{"formula": "InGaPSb", "sg": "Pmm2", "xc": "PET-MAD-S 1.6 (machine-learned potential)", "average volume per atom [A^3/atom]": 27.1}
{"formula": "Si2GeO6", "sg": "C2, no. 5", "xc": "rigid-ion Morse (force field)", "average volume per atom [A^3/atom]": 13.7}
{"formula": "Sc2AlIn3N6", "sg": "P2/m", "xc": "r2SCAN", "average volume per atom [A^3/atom]": 11.6}
{"formula": "alpha-Co", "sg": "P63/mmc, no. 194", "xc": "PET-OMat-S (machine-learned potential)", "average volume per atom [A^3/atom]": 10.8, "expt.": "volume 11.07 Å³/atom (diffraction)"}
{"formula": "chalcopyrite CuGaSe2", "sg": "I-42d, no. 122", "xc": "LDA", "average volume per atom [A^3/atom]": 21.0, "expt.": "volume 21.76 Å³/atom (293 K, diffraction)"}
{"formula": "TlSe", "sg": "P63/mmc, no. 194", "xc": "PBE", "average volume per atom [A^3/atom]": 34.1, "expt.": "TlSe (I4/mcm): volume 28.02 Å³/atom (diffraction)"}
{"formula": "Sr3CrN3", "sg": "P63/m, no. 176", "xc": "PBEsol", "average volume per atom [A^3/atom]": 18.9}
{"formula": "wurtzite AlN", "sg": "P63mc, no. 186", "xc": "r2SCAN+D4", "average volume per atom [A^3/atom]": 10.3, "expt.": "volume 10.43 Å³/atom (diffraction)"}
{"formula": "IrPtSi2", "sg": "P21/m, no. 11", "xc": "PBE", "average volume per atom [A^3/atom]": 14.9}
{"formula": "Mg4AsBr4Cl", "sg": "P-6", "xc": "PET-OMAD-S+D3(BJ) (machine-learned potential)", "average volume per atom [A^3/atom]": 26.3}
{"formula": "Sn2Si5C", "sg": "P-42m, no. 111", "xc": "PET-OMat-S (machine-learned potential)", "average volume per atom [A^3/atom]": 20.5}
{"formula": "MgPb", "sg": "R-3m, no. 166", "xc": "LDA", "average volume per atom [A^3/atom]": 24.8}
{"formula": "Mg2SnSiN4", "sg": "I-4, no. 82", "xc": "PET-MAD-S 1.6 (machine-learned potential)", "average volume per atom [A^3/atom]": 12.2}
{"formula": "Sr2ZrSnO6", "sg": "P4/m, no. 83", "xc": "PBEsol", "average volume per atom [A^3/atom]": 13.6}
{"formula": "MgScAlO4", "sg": "R3m, no. 160", "xc": "PBEsol", "average volume per atom [A^3/atom]": 10.8}
{"formula": "Cd2Zn8Te3S3Se4", "sg": "Pm", "xc": "Stillinger-Weber (force field)", "average volume per atom [A^3/atom]": 24.5}
{"formula": "BiYO3", "sg": "P3m1, no. 156", "xc": "SevenNet-0 (machine-learned potential)", "average volume per atom [A^3/atom]": 14.9}
{"formula": "C14 ScMn2", "sg": "P63/mmc", "xc": "PBEsol", "average volume per atom [A^3/atom]": 13.3}
{"formula": "W2MoS4Se2", "sg": "Cm, no. 8", "xc": "PET-OMat-S+D3(BJ) (machine-learned potential)", "average volume per atom [A^3/atom]": 18.3}
{"formula": "CaGa2Sb2", "sg": "R-3m, no. 166", "xc": "PET-MAD-S 1.6 (machine-learned potential)", "average volume per atom [A^3/atom]": 28.0}
{"formula": "Y4InCu3", "sg": "Im-3m, no. 229", "xc": "r2SCAN", "average volume per atom [A^3/atom]": 22.6}
{"formula": "In2GaAlAs4", "sg": "Pm, no. 6", "xc": "LDA", "average volume per atom [A^3/atom]": 24.9}
{"formula": "Co3InN", "sg": "Pm-3m", "xc": "PBEsol", "average volume per atom [A^3/atom]": 10.9}
{"formula": "Ti8Al2C3N3", "sg": "P3m1, no. 156", "xc": "PET-OMAD-S (machine-learned potential)", "average volume per atom [A^3/atom]": 11.4}
{"formula": "InGaAl4N6", "sg": "R3, no. 146", "xc": "PBE", "average volume per atom [A^3/atom]": 11.6}
{"formula": "In6AlGaN8", "sg": "Pm, no. 6", "xc": "PBE", "average volume per atom [A^3/atom]": 14.7}
{"formula": "LaBiOSe2", "sg": "P4/nmm", "xc": "MACE-MPA-0+D3(BJ) (machine-learned potential)", "average volume per atom [A^3/atom]": 24.0}
{"formula": "LaY3O4I4", "sg": "I4mm, no. 107", "xc": "PBE+D3(BJ)", "average volume per atom [A^3/atom]": 23.9}
{"formula": "half-Heusler MnCoSb", "xc": "PBE", "average volume per atom [A^3/atom]": 16.5}
{"formula": "Li3PSe3S", "sg": "Cm, no. 8", "xc": "PBE+D3(BJ)", "average volume per atom [A^3/atom]": 21.0}
{"formula": "RhPt", "sg": "P4/mmm, no. 123", "xc": "PET-OMAD-S (machine-learned potential)", "average volume per atom [A^3/atom]": 14.2}
{"formula": "InGaSeTe", "sg": "R3m, no. 160", "xc": "LDA", "average volume per atom [A^3/atom]": 28.5}